1. TiSiC2 (P3m1), +2.4% biaxial strain in the (0001) plane: PBE V/N 12.0 Å^3/atom
2. rhombohedral LiNa2O6Os2 (R-3): PBE V/N 11.2 Å^3/atom
3. fluorite-type cobalt disilicide (Fm-3m), -3% uniaxial strain along [111]: r²SCAN V/N 12.5 Å^3/atom [experiment: unstrained CoSi2 (Fm-3m): volume 12.87 Å³/atom (diffraction)]
4. In4GaP3Sb2 (R3m), -4.5% biaxial strain in the (11-20) plane: WC V/N 27.0 Å^3/atom